DFT results

The (11-20) face of K₂NaCl₃ in #164 (8.6 Å film) was studied in HSE06@PBE, where its calculated smallest direct gap equals 5.634 eV.
The (010) face of In₂AlP₂As in #8 (10.3 Å film) was studied in SCAN, where its calculated smallest direct gap equals 1.662 eV.
Within HSE, GeSb₂STe₃ in #160 (remark: doubtful: the step to a band edge, which was taken from another method's bands, may not hold here) is found to have a calculated smallest direct gap of 0.198 eV.
Within HSE06@PBE, the (001) face of rock-salt ZnO (6.4 Å film) is found to have a calculated smallest direct gap of 3.759 eV. Experimentally, bulk ZnO (P63mc) has a band gap of 3.2 eV (300 K).
The (100) face of theta-Al₂O₃ in #12 (5.8 Å film) was studied in HSE06@PBE, where its calculated smallest direct gap equals 6.020 eV. In the lab, bulk Al2O3 (α, R-3c) shows a band gap of 8.8 eV (direct).
TiSiC₂ in #186 was studied in GGA-PBE, where its calculated smallest direct gap equals 1.232 eV.
An ultrathin sheet of ordered WS₁.₅Se₀.₅ in #6 (2 layers) was studied in HSE06@PBE, where its calculated smallest direct gap equals 2.024 eV.
Within HSE06@PBE, the (11-20) face of w-BN (3.8 Å film) is found to have a calculated smallest direct gap of 4.165 eV. In experiments on BN (hexagonal layered, P63/mmc), the smallest direct gap is 6.36 eV (film, 300 K, photocurrent excitation spectroscopy).
Within PBE+D3, the (010) face of Ag₂S in #63 (13.9 Å film) is found to have a calculated smallest direct gap of 1.428 eV. Experimentally, bulk Ag2S (monoclinic, P21/c) has a band gap of 1.0 eV.
Within HSE06@PBE, ordered GaAs₀.₈Sb₀.₂ in #8 is found to have a calculated smallest direct gap of 0.905 eV.
The (11-20) face of NaBiSSe in #160 (4.1 Å film) was studied in HSE06@PBE, where its calculated smallest direct gap equals 3.085 eV.
Within GGA-PBE, YAlO₃ in #167 is found to have a calculated smallest direct gap of 5.208 eV.
In₃GaTeSe₃ in #8 was studied in HSE06@PBE, where its calculated smallest direct gap equals 0.848 eV.
The (11-20) face of TiSi₃C₄ in #156 (7.8 Å film) was studied in TPSS, where its calculated smallest direct gap equals 0.837 eV.
Within HSE06@PBE, the (010) face of ordered Hf₀.₅Zr₀.₅O₂ in #7 (15.1 Å film) is found to have a calculated smallest direct gap of 5.346 eV.
The (11-20) face of AlB₃N₄ in #156 (4.1 Å film) was studied in HSE, where its calculated smallest direct gap equals 2.982 eV.